Calculated properties

NbNa4O4 (I-42m, no. 121) by DFT-r2SCAN -> mean atomic volume 16.4 Å³/atom
MgLi2B3 (P63/mmc, no. 194) by rev-vdW-DF2 -> mean atomic volume 11.1 Å³/atom
Sr2BaAs (R-3m, no. 166) by r2SCAN+rVV10 -> mean atomic volume 49.8 Å³/atom
brownmillerite Al2Ca2O5 by DFT-r2SCAN -> mean atomic volume 11.3 Å³/atom
W2TeSe3 (P-6m2) by HSE06+D3 -> mean atomic volume 19.9 Å³/atom
MgZnGeO4 (P4122) by DFT-HSE06 -> mean atomic volume 10.3 Å³/atom
Cu3WO6 (Ia-3) by r2SCAN+U -> mean atomic volume 10.9 Å³/atom; vs measured: Cu3WO6 (Pa-3): volume = 11.75 Å³/atom (diffraction)
LiHg2GaSe4 (I-42m) by HSE06+D3 -> mean atomic volume 25.0 Å³/atom
GaIn2NaF6 (Fm-3m, no. 225) by DFT-r2SCAN -> mean atomic volume 14.8 Å³/atom
Mg2Ge5N8 (P21/m) by DFT-r2SCAN -> mean atomic volume 11.9 Å³/atom
CuO (C2/c) by r2SCAN+U -> mean atomic volume 10.1 Å³/atom; vs measured: CuO (Cc): volume = 10.16 Å³/atom (diffraction)
Cd2PI (I-42d, no. 122) by r2SCAN+rVV10 -> mean atomic volume 31.6 Å³/atom
C14H3F4 (P-6, no. 174) by DFT-r2SCAN -> mean atomic volume 9.9 Å³/atom
Co5MnGe2 (P4/mmm, no. 123) by DFT-r2SCAN -> mean atomic volume 11.5 Å³/atom
LaAsO (Cmcm, no. 63) by DFT-r2SCAN -> mean atomic volume 20.2 Å³/atom
Bi4Na12O11 (Cm, no. 8) by r2SCAN+rVV10 -> mean atomic volume 16.1 Å³/atom
Nb8SiO22 (C2, no. 5) by r2SCANh -> mean atomic volume 13.2 Å³/atom
NiAs-type BeS by DFT-HSE06 -> mean atomic volume 12.2 Å³/atom
SiP (R-3c, no. 167) by r2SCAN+rVV10 -> mean atomic volume 21.4 Å³/atom; vs measured: SiP (Cmc21): volume = 20.64 Å³/atom (293 K, diffraction)
Nb2AsSe2 (P63/mmc, no. 194) by DFT-r2SCAN -> mean atomic volume 20.5 Å³/atom
Ag3PS4 (I-42m, no. 121) by r2SCAN+rVV10 -> mean atomic volume 21.3 Å³/atom; vs measured: Ag3PS4 (Pmn21): volume = 21.32 Å³/atom (diffraction)
LaSiN2H (Pca21, no. 29) by DFT-PBEsol -> mean atomic volume 12.2 Å³/atom
(C2H6)(CH4)(HCl)2(PCl2F) (P1, no. 1) by r2SCAN+rVV10 -> mean atomic volume 13.5 Å³/atom
Al2CdMgAc (P42/mmc, no. 131) by DFT-PBEsol -> mean atomic volume 23.9 Å³/atom
hexagonal Bi2Ge2Te5 (P-3m1) by rev-vdW-DF2 -> mean atomic volume 31.2 Å³/atom
NbTiLiO5 (Cmc21, no. 36) by DFT-r2SCAN -> mean atomic volume 11.7 Å³/atom
Mg18O19 (P-3m1, no. 164) by DFT-HSE06 -> mean atomic volume 9.3 Å³/atom
InZnLiP2 (P-4m2, no. 115) by DFT-HSE06 -> mean atomic volume 19.6 Å³/atom
NiPrSi (I41md, no. 109) by DFT-r2SCAN -> mean atomic volume 19.8 Å³/atom
CuNaSi (Pnma, no. 62) by DFT-r2SCAN -> mean atomic volume 16.1 Å³/atom
SnRb4CsP3 (P21/c, no. 14) by r2SCAN+rVV10 -> mean atomic volume 33.8 Å³/atom
SnBiAgS3 (P3m1, no. 156) by r2SCAN+rVV10 -> mean atomic volume 22.9 Å³/atom